First-principles data

crystal	space group	system	method	remark	result	lab value
Cd4S3Se	Amm2	+1.5% uniaxial strain along [010]	PBE	-	volume 27.1 Å³ per atom	-
AgAsBrNi	R3m	at 1.5 GPa	MACE-MPA-0 (machine-learned potential)	-	volume 20.2 Å³ per atom	-
GeNiTi half-Heusler	-	-	MACE-MPA-0+D3(BJ) (machine-learned potential)	-	formation energy -0.66 eV per atom	-
Ca3GeS	Pm-3m	-	r2SCAN	-	volume 28.6 Å³ per atom	-
BaCu2O5Y	P4/mmm	-0.75% biaxial strain in the (001) plane	PBE	-	volume 12.6 Å³ per atom	-
Ba3O9TiZr2	P4/mmm	-	PBEsol	-	formation energy -3.33 eV per atom	-
AlGaIn2N4	Pm	+2% uniaxial strain along [010]	GW (G0W0@PBE)	-	calculated smallest direct gap 1.307 eV	-
boron nitride (BN)	P-6m2	-1% uniaxial strain along [11-20]	LDA (VWN)	-	calculated band gap 4.14 eV	unstrained BN (P-6m2): optical gap = 6.04 eV (deep-UV cryogenic micro-photoluminescence of the exciton)
PbSn	R-3m	started as CuPt type	PET-OMAD-S (machine-learned potential)	-	formation energy 0.00 eV per atom	-
Zr2Se3S	-	sheet, +3% biaxial strain in its plane	PBEsol	doubtful	ionization potential 5.93 eV	-
Sc2InAlN4	P2/m	-	PBE	-	mean electron effective mass 0.51 electron masses	-
B1 sodium iodide	-	-	r2SCAN	-	mean electron effective mass 0.28 electron masses	-
InVO4	Cmcm	-	PBE	doubtful: it includes the strain energy of another functional's geometry	formation energy -2.02 eV per atom	-
Al2AsGaSb2	Pm	+0.75% shear strain between [010] and [100]	PBE	-	mean electron effective mass 0.05 electron masses	-
O5VW	Pmn21	-	WC	-	net magnetic moment 0.13 μB per atom	-
Al2AsSb	Ima2	-	PBEsol	-	mean electron effective mass 0.12 electron masses	-
GeSi5N8	I-4	+3% biaxial strain in the (001) plane	HSE06@PBE	-	calculated smallest direct gap 5.062 eV	-
C6Si5Sn	P3m1	at 6 GPa	PBEsol	without LO-TO splitting	highest zone-center phonon frequency 964 cm⁻¹	-
SrHfRu4Si4	C2/m	+1.6% biaxial strain in the (010) plane, other dimensions held	PET-MAD-S 1.6 (machine-learned potential)	-	energy relative to the unstrained cell 8.401 meV/atom; mean in-plane stress, positive in tension 4.969 GPa	-
hexagonal close-packed thulium	-	+3% biaxial strain in the (0001) plane	CHGNet 0.3.0 (machine-learned potential)	-	volume 30.9 Å³ per atom	unstrained Tm (P63/mmc): volume = 30.10 Å³/atom (diffraction)
MgTaNbO6	P-421m	-2.4% uniaxial strain along [001]	r2SCAN	-	mean transverse strain 0.723 %	-
L12 AuCu3	Pm-3m	+1.6% biaxial strain in the (001) plane, other dimensions held	EAM (force field)	-	energy relative to the unstrained cell 8.548 meV/atom; mean in-plane stress, positive in tension 6.286 GPa	-
Sb2Te3	R-3m	-	PET-MAD-S 1.6+D3(BJ) (machine-learned potential)	-	volume 32.9 Å³ per atom	volume = 31.24 Å³/atom (diffraction)
CNNbTa	P3m1	at 2.5 GPa	PBEsol	-	change in volume -0.728 %	-
tantalum(V) oxide (Ta2O5)	I4/mmm	-	PBEsol	doubtful	hole mass (harmonic mean over directions) 1.488 m_e	-
CsCl-type CaPd	Pm-3m	-	PET-OMat-S (machine-learned potential)	-	volume 22.2 Å³ per atom	-
H4K2Na2S3Se	Cm	+2.25% shear strain between [100] and [010]	LAK	-	hole mass (harmonic mean over directions) 0.988 m_e	-
Ba2ZrTiO6	P4/mmm	-1.5% biaxial strain in the (110) plane	r2SCAN	doubtful	hole mass (harmonic mean over directions) 1.367 m_e	-
germanium difluoride (GeF2)	P42/mnm	-	GLLB-SC	-	calculated smallest direct gap 5.041 eV	-
MnS	P63/mmc	at 2.5 GPa	r2SCAN	-	net magnetic moment 0.00 μB per atom	-
SSe7W4	Pm	-	GFN1-xTB (tight binding)	-	volume 18.6 Å³ per atom	-
PZT 50/50 (Pb2ZrTiO6)	Pmm2	started as Pmm2	PBE	-	calculated smallest direct gap 2.321 eV	-